* monoclinic GaB₅P₆ in Cm, monoclinic: PBE volume 13.1 Å³/atom
* CSi3 in P3m1: PBE volume 14.9 Å³/atom
* hexagonal tin monosulfide in P6̄m2, hexagonal: AM05 volume 24.0 Å³/atom; vs measured: SnS (Pnma): volume 24.54 Å³/atom (diffraction)
* hexagonal indium bismuth sulfide InBiS₂ in P6̄m2, hexagonal: rVV10 volume 30.1 Å³/atom
* orthorhombic lithium carbide LiC in Immm, orthorhombic: MACE-MPA-0 (machine-learned potential) volume 11.7 Å³/atom; vs measured: volume 11.99 Å³/atom (diffraction)
* trigonal sodium tetraiodoindate in P3m1, trigonal: LDA volume 33.4 Å³/atom; vs measured: NaInI4 (P21/c): volume 42.34 Å³/atom (diffraction)
* orthorhombic Ti₃HfCN in Amm2, orthorhombic, -2% [100] uniaxial strain: PET-OMAD-S (machine-learned potential) volume 13.0 Å³/atom
* rhombohedral vanadium aluminum oxide VAl₃O₆ in R3, rhombohedral: PBEsol volume 8.9 Å³/atom
* chalcopyrite silver gallium sulfide: PBE volume 22.3 Å³/atom; vs measured: volume 21.30 Å³/atom (diffraction)
* Cu2AlGaO4 in P-3m1: PBEsol volume 10.4 Å³/atom
* AgCoO2 in R-3m: PBE volume 11.1 Å³/atom
* monoclinic Sr-Pd-In compound Sr₂Pd₂In in C2/c, monoclinic: r2SCAN volume 25.7 Å³/atom; vs measured: volume 25.54 Å³/atom (diffraction)
* tetragonal TiPbO₂Te in P4/mmm, tetragonal: MACE-MPA-0 (machine-learned potential) volume 19.0 Å³/atom
* Sn3GeO4 in Cm, at 8 GPa: rev-vdW-DF2 volume 14.6 Å³/atom
* monoclinic Ti-Ni-Al compound Ti₂NiAl₅ in P2, monoclinic: MACE-MPA-0 (machine-learned potential) volume 15.4 Å³/atom
* orthorhombic rubidium samarium manganese sulfide RbSmMnS₃ in Cmcm, orthorhombic: PBE volume 27.8 Å³/atom
* Sr2TaSnO6 in P4/mmm: MACE-MPA-0 (machine-learned potential) volume 13.9 Å³/atom
* trigonal CdBeNCl in P3m1, trigonal, pressure: 10 GPa: PET-OMAD-S (machine-learned potential) volume 14.8 Å³/atom
* wurtzite AlAs in P63mc, -1% biaxial strain in the (10-10) plane: SevenNet-l3i5+D3(BJ) (machine-learned potential) volume 22.5 Å³/atom; vs measured: unstrained AlAs (F-43m): volume 22.67 Å³/atom (diffraction)
* hexagonal Al₂NP in P6̄m2, hexagonal: rev-vdW-DF2 volume 20.3 Å³/atom
* trigonal Zr₂SSe₃ in P3m1, trigonal: vdW-DF-cx volume 24.2 Å³/atom
* tetragonal palladium(II) selenide in P4₂/m, tetragonal, +1% [100] uniaxial strain: PBEsol volume 19.6 Å³/atom; vs measured: unstrained PdSe (P42/mbc): volume 19.50 Å³/atom (153 K, diffraction)
* tetragonal magnesium tin oxide MgSnO₂ in P4mm, tetragonal: PBEsol+D3(BJ) volume 16.0 Å³/atom
* rhombohedral HgSiSb₂ in R3m, rhombohedral: PET-OMAD-S (machine-learned potential) volume 30.4 Å³/atom